compound	symmetry	case	experiment	functional	computed band gap [eV]
tetragonal MgAu2I4	I4_1/a	-	-	HSE06	3.02
monoclinic ordered AlTe0.5Se0.5	P2_1/m	-	-	r2SCAN+D4	1.55
NaLiSc2O4	R-3m	-	-	evGW0	7.27
ZnS2	Pa-3	-	band gap = 2.7 eV	DD-RSH-CAM with spin-orbit coupling	2.80
HgIn2S4	Fd-3m	-	band gap = 1.67 eV (10 K, optical transmission)	HSE06	1.50
tetragonal Na2MoO4	I-42d	-	Na2MoO4 (Fd-3m): optical gap = 4.57 eV (absorption edge from [F(R)hv]^2 plot, UV-Vis diffuse reflectance)	DD-r2SCANH with spin-orbit coupling	8.55
rhombohedral HgU2O7	R-3m	-	-	HSE06	3.15
monoclinic MnVO5	Cm	-	-	r2SCAN+U	0.47
monoclinic NiPdO4	P2/c	-	-	HSE06 with spin-orbit coupling	2.51
tetragonal AcPd2Si2	I4/mmm	-	-	r²SCAN	0.00
wolframite-type ZnWO4	-	-	-	HSE06	4.40
MgBe2O3	Cmc21	-	-	GW (G0W0 from r2SCAN)	8.77
orthorhombic YPt2Si	Pnma	-	-	r²SCAN	0.00
tetragonal LuMg3	P4/nmm	-	-	r²SCAN	0.00
beta-AgVO3	Cm	-	-	HSE06	2.74
K4ZnP2	R-3m	-	-	HSE06	1.70
orthorhombic LaGe	Cmcm	NM calculation	LaGe (Pnma): band gap = 0 eV (metallic, no gap)	r2SCAN+rVV10	0.00
cubic CuI	F-43m	-	CuI (sphalerite, F-43m): band gap = 2.95 eV (298 K, direct)	HSE06	2.79
cubic antiperovskite Li3OI	-	-	-	r2SCAN+rVV10	4.69
rutile-type FeO2	-	-	-	HSE06	2.31
tetragonal Ba2InO3Cl	P4/nmm	-	-	r²SCAN	2.65
monoclinic K2NaInBr6	P2_1/c	-	-	HSE06	3.76
trigonal TlAs2O6	P-31m	-	-	HSE06	2.17
NbS2Cl2	C2/m	-	band gap = 1.89 eV (single crystal, 298 K, indirect, optical absorption)	HSE06	2.40
monoclinic Tl2BiCu3Se4	P2_1/m	-	-	HSE06	0.67
monoclinic Tl2Cu2GeS4	P2/c	-	-	HSE06+D3	1.40
rhombohedral RaBaO2	R-3m	-	-	HSE06	3.21
trigonal SnGeO3	P-31c	-	-	HSE06+D3	2.49
tetragonal FeCoGa2	I4/mmm	-	-	r²SCAN	0.00
trigonal KLiNb2O4	P-3m1	-	-	r²SCAN	1.77
tetragonal TlBi2O4Cl	P4/mmm	-	-	r2SCAN+rVV10	1.69
tetragonal ThNi2Si2	I4/mmm	-	-	r²SCAN	0.00